Simulation summary

DFT-PBEsol gives spinel Sn₃N₄ in Fd3̄m, No. 227 a bulk modulus B_0 of 176 GPa. Experimentally, it has a bulk modulus of 158 GPa (powder, high-pressure X-ray diffraction in argon).
DFT-HSE06 predicts that an O dopant on a N site (site 7 of 7) in rhombohedral scandium indium aluminum nitride (Sc₃In₂Al₂N₇) in R3m, No. 160 (3.57% O substitution) has a calculated largest eigenvalue gap in the neighborhood of the Fermi level of 1.950 eV and a calculated energy separation between the highest filled and lowest empty states of 0.000 eV.
r2SCAN+SOC predicts that a neutral Pd monovacancy in hexagonal Hf-Pd-Sn compound HfPdSn in P6₃mc, No. 186 (supercell of 36 atoms) has an average DOS within approximately ±0.4 eV of the Fermi level of 0.234 states/eV per atom.
DFT-PBEsol predicts that cubic Rh₄Ru₄Mn₄Si₃Ge in P4̄3m, No. 215 has a ΔH_f of -0.5 eV per atom.